First-principles data

## Cs$_2$AgPbBrCl$_5$ (I4)
DFT (PBEsol) results
volume: 30.5 Å³ per atom

## Ta$_3$W$_2$Mo$_2$ (P$\bar{1}$)
EAM (force field) results
volume: 16.6 Å³ per atom

## TaVGe (Pnma)
DFT (PBEsol) results
volume: 14.9 Å³ per atom

## Ta$_2$V$_6$Pd (Immm)
r2SCAN meta-GGA results
volume: 14.4 Å³ per atom

## tantalum diselenide (Cm)
r2SCAN+D3(BJ) results
volume: 21.9 Å³ per atom
experimental value: TaSe2 (P63/mmc): volume = 21.75 Å³/atom (diffraction)

## Sc$_6$MgZnO$_2$ (Fm$\bar{3}$m)
MS0 results
volume: 17.5 Å³ per atom

## LaCuAlSi$_2$ (I$\bar{4}$m2)
r2SCAN meta-GGA results
volume: 18.1 Å³ per atom

## SiGeC$_3$ (Cm)
DFT (PBEsol) results
volume: 10.1 Å³ per atom